Na₂Cu₅Si₄O₁₄ [P-1, No. 2] by r²SCAN+U (remark: with a line 85% as strong at 930 cm⁻¹) → wavenumber of the strongest IR band 894 1/cm
ZnAlSbTe [R3m, No. 160] by r²SCAN+rVV10 → wavenumber of the strongest IR band 325 1/cm, integrated intensity of the strongest infrared band 333 km/mol per formula unit, total integrated infrared absorption intensity per unit volume 6.79 km/mol per Å³, ratio of strongest-line to total infrared intensity (I_max/I_tot) 43 %, maximum zone-center phonon frequency without the nonanalytic correction 325 1/cm
Fe₂O(BO₃) warwickite [P2₁/c, No. 14] by r²SCAN+U+rVV10 (remark: with a line 93% as strong at 1333 cm⁻¹) → wavenumber of the strongest IR band 1161 1/cm
magnesium aluminum chromium sulfide (MgAlCrS₄) [Pnma, No. 62] by r²SCAN (remark: with a line 84% as strong at 451 cm⁻¹) → wavenumber of the strongest IR band 486 1/cm
CuV(PO₄)₂ [P-1, No. 2] by r²SCAN+U (remark: with a line 86% as strong at 888 cm⁻¹) → wavenumber of the strongest IR band 933 1/cm
magnesiochromite (magnesium chromite) by r²SCAN → wavenumber of the strongest IR band 467 1/cm, integrated intensity of the strongest infrared band 2999 km/mol per formula unit, total integrated infrared absorption intensity per unit volume 64.51 km/mol per Å³, ratio of strongest-line to total infrared intensity (I_max/I_tot) 64 %, maximum zone-center phonon frequency without the nonanalytic correction 683 1/cm [measured: highest zone-centre phonon = 684 cm⁻¹ (single crystal, Raman)]
cubic perovskite AgMgF₃ by r²SCAN+rVV10 (remark: with a line 97% as strong at 266 cm⁻¹) → wavenumber of the strongest IR band 560 1/cm
ScSbS3 [Pnma] by r²SCAN+rVV10 → wavenumber of the strongest IR band 236 1/cm, integrated intensity of the strongest infrared band 870 km/mol per formula unit, total integrated infrared absorption intensity per unit volume 27.78 km/mol per Å³, ratio of strongest-line to total infrared intensity (I_max/I_tot) 27 %, maximum zone-center phonon frequency without the nonanalytic correction 368 1/cm